MACE-MPA-0 (machine-learned potential) gives Pb3Si5 [Pmm2, No. 25] (+1% uniaxial strain parallel to [100]) a volume of 27.6 Å³ per atom.
r²SCAN predicts that hcp elemental thallium has a volume of 29.8 Å³ per atom. As measured, Tl (P63/mmc) has a volume of 28.04 Å³/atom (5 K, diffraction).